Bi2Se3 in R-3m, at 2 GPa
functional: r²SCAN
lattice constant a: 4.098 Å
lattice constant c: 27.45 Å
density: 8.172 g/cm³
mean distance to the nearest neighbour: 2.886 Å
mean distance from the Se site to its 6 nearest neighbours: 2.902 Å
experiment: Bi2Se3 (C33, R-3m) at ambient pressure: a = 4.129, c = 28.6 Å; Bi2Se3 (R-3m) at ambient pressure: density = 7.702 g/cm³ (293 K)

rhombohedral NiCa4O6 in R-3c, no. 167
functional: r²SCAN
lattice constant a: 9.114 Å
lattice constant c: 11.12 Å
density: 3.925 g/cm³
mean distance to the nearest neighbour: 2.088 Å

rhombohedral copper(II) hexafluorozirconate in R-3, no. 148
functional: r²SCAN
lattice constant a: 5.254 Å
lattice constant c: 14.05 Å
density: 3.986 g/cm³
mean distance to the nearest neighbour: 2.005 Å

triclinic C18H22Al2O4Se2 in P-1, no. 2, at 2 GPa
functional: HSE06+D3
lattice constant a: 6.953 Å
lattice constant b: 7.752 Å
lattice constant c: 9.325 Å
density: 1.841 g/cm³
mean distance to the nearest neighbour: 1.183 Å
shortest distance from Se to its first shell of neighbours: 1.886 Å
experiment: C18H22Al2O4Se2 (P-1): a = 7.582, b = 7.859, c = 9.786 Å (single crystal, 163 K, single-crystal X-ray diffraction, on the paper's own axes)

orthorhombic InGe2Te3 in Immm, no. 71
functional: r²SCAN
lattice constant a: 4.287 Å
lattice constant b: 6.011 Å
lattice constant c: 12.99 Å
density: 6.379 g/cm³
mean distance to the nearest neighbour: 2.979 Å
shortest distance from Ge to its first shell of neighbours: 2.966 Å

tetragonal Pt8Sc2P in P4/mmm, no. 123, at 1.5 GPa
functional: r²SCAN
lattice constant a: 3.951 Å
lattice constant c: 10.97 Å
density: 16.31 g/cm³
mean distance to the nearest neighbour: 2.635 Å
shortest distance from Sc to its first shell of neighbours: 2.794 Å
longest distance from Sc to its first shell of neighbours: 2.838 Å

monoclinic ordered Si1.5Ge0.5C3 in Cm, no. 8
functional: r²SCAN
lattice constant a: 10.15 Å
lattice constant b: 3.014 Å
lattice constant c: 7.406 Å
density: 3.850 g/cm³
mean distance to the nearest neighbour: 1.723 Å
β of the conventional cell: 119.3 °

monoclinic C10H8N2S2 in P21/c, no. 14, at 6 GPa
functional: HSE06+D3
lattice constant a: 7.990 Å
lattice constant b: 6.097 Å
lattice constant c: 8.503 Å
density: 1.942 g/cm³
mean distance to the nearest neighbour: 1.231 Å
shortest distance from S to its first shell of neighbours: 1.707 Å

PbAs in C2/m, -4.5% uniaxial strain along [001]
functional: r²SCAN+rVV10
lattice constant a: 16.69 Å
lattice constant b: 4.355 Å
lattice constant c: 9.768 Å
density: 7.980 g/cm³
mean distance to the nearest neighbour: 2.605 Å
shortest distance from As to its first shell of neighbours: 2.417 Å

monoclinic BiNb2S6 in C2/m, no. 12
functional: r²SCAN
lattice constant a: 11.61 Å
lattice constant b: 4.826 Å
lattice constant c: 8.427 Å
density: 4.592 g/cm³
mean distance to the nearest neighbour: 2.452 Å
β of the conventional cell: 115.9 °

hexagonal manganese disulfide in P63mc, no. 186, -1.2% biaxial strain in the (0001) plane
functional: rev-vdW-DF2
lattice constant a: 3.259 Å
lattice constant c: 11.35 Å
density: 3.789 g/cm³
mean distance to the nearest neighbour: 2.316 Å
shortest distance from Mn to its first shell of neighbours: 2.314 Å
longest distance from Mn to its first shell of neighbours: 2.319 Å
experiment: unstrained MnS2 (cubic, Pa-3): density = 3.462 g/cm³

tetragonal GaFe4Ti3 in P4/mmm, no. 123, +3% biaxial strain in the (001) plane
functional: r²SCAN
lattice constant a: 3.018 Å
lattice constant c: 11.37 Å
density: 7.002 g/cm³
mean distance to the nearest neighbour: 2.553 Å
shortest distance from Ga to its first shell of neighbours: 2.540 Å
longest distance from Ga to its first shell of neighbours: 3.018 Å

monoclinic ordered Mg0.25Cd0.25Zn0.5O in Pm, no. 6
functional: GGA-PBEsol
lattice constant a: 5.332 Å
lattice constant b: 3.315 Å
lattice constant c: 5.820 Å
density: 5.351 g/cm³
mean distance to the nearest neighbour: 1.988 Å
β of the conventional cell: 90.44 °

hexagonal Cr6ZrGe6 in P6/mmm, no. 191, -0.75% uniaxial strain along [0001]
functional: r²SCAN
lattice constant a: 5.018 Å
lattice constant c: 8.172 Å
density: 7.817 g/cm³
mean distance to the nearest neighbour: 2.532 Å
shortest distance from Zr to its first shell of neighbours: 2.812 Å
longest distance from Zr to its first shell of neighbours: 3.230 Å

rhombohedral CBrAs in R3m, no. 160, -1% biaxial strain in the (0001) plane
functional: HSE06+D3
lattice constant a: 6.915 Å
lattice constant c: 7.197 Å
density: 2.788 g/cm³
mean distance to the nearest neighbour: 1.698 Å
shortest distance from As to its first shell of neighbours: 1.656 Å
longest distance from As to its first shell of neighbours: 1.656 Å

Cu2Sb-type manganese aluminum germanide in P4/nmm, no. 129
functional: GGA-PBEsol
lattice constant a: 3.848 Å
lattice constant c: 5.827 Å
density: 5.949 g/cm³
mean distance to the nearest neighbour: 2.506 Å
shortest distance from Ge to its first shell of neighbours: 2.500 Å
longest distance from Ge to its first shell of neighbours: 2.723 Å
experiment: a = 3.914 Å, density = 5.65 g/cm³ (tetragonal)

orthorhombic aluminum selenide in Pna21, no. 33, at 1.5 GPa
functional: r²SCAN
lattice constant a: 6.425 Å
lattice constant b: 11.13 Å
lattice constant c: 11.88 Å
density: 4.551 g/cm³
mean distance to the nearest neighbour: 2.407 Å
shortest distance from Se to its first shell of neighbours: 2.343 Å
experiment: Al2Se3 (defect wurtzite, P63mc) at ambient pressure: density = 3.91 g/cm³

orthorhombic BiAg2AsSe4 in Imma, no. 74, at 2 GPa
functional: r²SCAN
lattice constant a: 7.897 Å
lattice constant b: 8.103 Å
lattice constant c: 11.29 Å
density: 7.497 g/cm³
mean distance to the nearest neighbour: 2.792 Å
shortest distance from Ag to its first shell of neighbours: 2.755 Å

tetragonal Pd7W in I4/mmm, no. 139, at 6 GPa
functional: r²SCAN
lattice constant a: 3.897 Å
lattice constant c: 15.35 Å
density: 13.23 g/cm³
mean distance to the nearest neighbour: 2.703 Å
shortest distance from Pd to its first shell of neighbours: 2.685 Å
longest distance from Pd to its first shell of neighbours: 2.807 Å

Be2SnGePAs3 in P1, at 0.5 GPa
functional: HSE
lattice constant a: 5.428 Å
lattice constant b: 5.431 Å
lattice constant c: 6.667 Å
density: 4.801 g/cm³
mean distance to the nearest neighbour: 2.265 Å
shortest distance from Ge to its first shell of neighbours: 2.356 Å

NiAs-type aluminum phosphide in P63/mmc, no. 194, -0.75% biaxial strain in the (11-20) plane
functional: r²SCAN
lattice constant a: 3.578 Å
lattice constant c: 5.674 Å
density: 3.040 g/cm³
mean distance to the nearest neighbour: 2.503 Å
shortest distance from P to its first shell of neighbours: 2.503 Å
longest distance from P to its first shell of neighbours: 2.516 Å
experiment: unstrained AlP (cubic, F-43m): density = 2.4 g/cm³ (300 K)

rhombohedral Sc2GeO4 in R-3m, no. 166, at 3 GPa
functional: r²SCAN
lattice constant a: 3.223 Å
lattice constant c: 29.15 Å
density: 4.304 g/cm³
mean distance to the nearest neighbour: 2.143 Å
shortest distance from O to its first shell of neighbours: 1.999 Å
longest distance from O to its first shell of neighbours: 2.357 Å

monoclinic XeF3 in P21/c, no. 14
functional: HSE06+D3
lattice constant a: 6.724 Å
lattice constant b: 7.418 Å
lattice constant c: 6.388 Å
density: 3.928 g/cm³
mean distance to the nearest neighbour: 1.967 Å
β of the conventional cell: 92.31 °

post-perovskite magnesium metasilicate, +1.2% uniaxial strain along [100]
functional: HSE
lattice constant a: 2.711 Å
lattice constant b: 9.075 Å
lattice constant c: 6.629 Å
density: 4.088 g/cm³
mean distance to the nearest neighbour: 1.843 Å
shortest distance from Si to its first shell of neighbours: 1.782 Å
experiment: unstrained MgSiO3 (enstatite, Pbca): density = 3190 kg/m³, or 3.19 g/cm³

orthorhombic Pd3Ti in Pmmn, no. 59, +1.5% biaxial strain in the (001) plane
functional: r²SCAN
lattice constant a: 4.500 Å
lattice constant b: 5.617 Å
lattice constant c: 4.783 Å
density: 10.09 g/cm³
mean distance to the nearest neighbour: 2.735 Å
shortest distance from Pd to its first shell of neighbours: 2.731 Å

triclinic BiHfBa2O6 in P-1, no. 2
functional: r²SCAN
lattice constant a: 6.019 Å
lattice constant b: 6.021 Å
lattice constant c: 6.039 Å
density: 8.088 g/cm³
mean distance to the nearest neighbour: 2.224 Å

orthorhombic Bi4AuPd5 in Immm, no. 71, at 8 GPa
functional: r²SCAN
lattice constant a: 3.784 Å
lattice constant b: 8.680 Å
lattice constant c: 12.15 Å
density: 13.02 g/cm³
mean distance to the nearest neighbour: 2.763 Å
shortest distance from Pd to its first shell of neighbours: 2.705 Å

MnGe in P213
functional: GGA-PBEsol
lattice constant a: 4.682 Å
density: 8.256 g/cm³
mean distance to the nearest neighbour: 2.386 Å
experiment: a = 4.795 Å (B20 (FeSi type), X-ray powder diffraction)

La3Cu in Pnma, +1.5% biaxial strain in the (001) plane
functional: r²SCAN
lattice constant a: 7.255 Å
lattice constant b: 10.64 Å
lattice constant c: 6.626 Å
density: 6.236 g/cm³
mean distance to the nearest neighbour: 2.998 Å
shortest distance from Cu to its first shell of neighbours: 2.991 Å

PdNi2In in P4/mmm
functional: r²SCAN
lattice constant a: 3.844 Å
lattice constant c: 3.761 Å
density: 10.12 g/cm³
mean distance to the nearest neighbour: 2.689 Å
shortest distance from In to its first shell of neighbours: 2.689 Å
longest distance from In to its first shell of neighbours: 2.718 Å

rhombohedral Al2Ga2N3P in R3m, no. 160, +1% biaxial strain in the (0001) plane
functional: r²SCAN
lattice constant a: 3.314 Å
lattice constant c: 32.88 Å
density: 4.243 g/cm³
mean distance to the nearest neighbour: 1.984 Å
shortest distance from N to its first shell of neighbours: 1.891 Å
longest distance from N to its first shell of neighbours: 2.009 Å

monoclinic Zn4Ru2Y3 in C2/m, no. 12
functional: r²SCAN
lattice constant a: 10.85 Å
lattice constant b: 4.136 Å
lattice constant c: 8.606 Å
density: 6.942 g/cm³
mean distance to the nearest neighbour: 2.665 Å
β of the conventional cell: 115.1 °